Cr$_2$O$_4$F (P4/n, No. 85); HSE06 hybrid DFT; calculated least direct gap 2.77 eV
Cs$_3$TlHf$_2$O$_6$ (Ama2, No. 40); r2SCAN meta-GGA; calculated least direct gap 3.63 eV
LuAgP$_2$S$_6$ (P-31c, No. 163); HSE06+D3; calculated least direct gap 3.33 eV; density 4.24 g/cm³; energy above competing phases -20 meV/atom
FeRuSi$_2$ (P2$_1$, No. 4); HSE06 hybrid DFT; calculated least direct gap 0.57 eV
tin monosulfide (Pnma, No. 62); HSE06+D3; calculated least direct gap 1.17 eV; density 5.47 g/cm³; energy above competing phases 9 meV/atom [experimental value: smallest direct gap 1.3 eV (orthorhombic, bulk), density 5.22 g/cm³ (orthorhombic, 298 K)]
WZ gallium arsenide; r2SCANh; calculated least direct gap 1.50 eV; density 5.31 g/cm³; energy above competing phases 12 meV/atom [experimental value: GaAs (F-43m): band gap 1.4 eV (300 K); GaAs (cubic, F-43m): density 5.32 g/cm³ (298 K)]
NaHf(CN$_2$)N (Cmme, No. 67); HSE06 hybrid DFT; calculated least direct gap 2.76 eV
ordered NaGa$_{0.5}$Al$_{0.5}$Sn$_2$ (P2$_1$, No. 4); HSE06 hybrid DFT; calculated least direct gap 0.91 eV
1T'''-molybdenum disulfide; HSE06 hybrid DFT; calculated least direct gap 1.00 eV
NdBO3 (Pnma); HSE06 hybrid DFT (remark: 4f levels left out); calculated least direct gap 6.39 eV
Zn$_2$Be$_3$Si$_5$N$_{10}$ (Pna2$_1$, No. 33); HSE06 hybrid DFT; calculated least direct gap 6.57 eV; density 4.02 g/cm³; energy above competing phases 26 meV/atom
NbNS (R-3m, No. 166); HSE06 hybrid DFT; calculated least direct gap 1.03 eV; calculated band gap with spin-orbit coupling 0.97 eV; density 4.50 g/cm³; energy above competing phases 15 meV/atom
Ba$_2$Sn$_3$O$_8$ (R-3m, No. 166); HSE06 hybrid DFT; calculated least direct gap 4.15 eV
RbAlSi$_7$P$_2$ (P2$_1$/m, No. 11); HSE06 hybrid DFT; calculated least direct gap 1.03 eV; density 2.59 g/cm³; energy above competing phases 51 meV/atom
NiBaO2 (Cmcm); r2SCAN+U; calculated least direct gap 1.71 eV
Ge$_{19}$S$_{22}$ (Amm2, No. 38); HSE06 hybrid DFT; calculated least direct gap 1.52 eV; calculated band gap with spin-orbit coupling 1.41 eV
CsCu$_2$Br$_3$ (Cmcm, No. 63); HSE06 hybrid DFT; calculated least direct gap 3.09 eV [experimental value: optical gap 3.89 eV (powder, photoluminescence excitation peak at room temperature)]
chalcopyrite copper indium diselenide; HSE06 hybrid DFT; calculated least direct gap 0.75 eV [experimental value: band gap 1.01 eV (chalcopyrite, 300 K)]
Li$_2$BiSbSe$_4$ (C2, No. 5); HSE06 hybrid DFT; calculated least direct gap 0.79 eV
monoclinic LuAM; HSE06 hybrid DFT; calculated least direct gap 5.79 eV
LaGaTeO$_6$ (P312, No. 149); HSE06 hybrid DFT; calculated least direct gap 5.29 eV; calculated band gap with spin-orbit coupling 5.15 eV
CaMnSiS$_4$ (I222, No. 23); HSE06 hybrid DFT; calculated least direct gap 3.65 eV
CsInWO4BrCl (C2/m); HSE06 hybrid DFT; calculated least direct gap 4.86 eV; calculated band gap with spin-orbit coupling 4.73 eV; density 4.63 g/cm³; energy above competing phases 0 meV/atom
B20 RuGe (P213); r2SCAN meta-GGA; calculated least direct gap 0.29 eV [experimental value: band gap 0.15 eV (B20 cubic, ceramic, electrical resistivity)]
Ba$_2$YSb$_3$Te$_8$ (P2$_1$/m, No. 11); HSE06 hybrid DFT; calculated least direct gap 1.16 eV; calculated band gap with spin-orbit coupling 0.92 eV
CuTiF6 (P-1); r2SCAN+U; calculated least direct gap 2.89 eV
NaBi$_4$Mg$_2$O$_4$F$_9$ (Cc, No. 9); HSE06 hybrid DFT; calculated least direct gap 4.44 eV; density 7.07 g/cm³; energy above competing phases 6 meV/atom
Ta$_3$SiO$_6$ (R-3m, No. 166); HSE06 hybrid DFT; calculated least direct gap 1.48 eV
V2SiS4 (Fd-3m); HSE06 hybrid DFT; calculated least direct gap 1.72 eV
TmCuMgS$_3$ (R3m, No. 160); HSE06 hybrid DFT (remark: 4f levels left out); calculated least direct gap 3.16 eV; calculated band gap with spin-orbit coupling 2.46 eV
NbOF (P63mc); HSE06 hybrid DFT; calculated least direct gap 1.91 eV; calculated band gap with spin-orbit coupling 1.86 eV
ordered YAg$_3$OBr$_{3.5}$Cl$_{0.5}$ (P4mm, No. 99); r2SCAN meta-GGA; calculated least direct gap 2.95 eV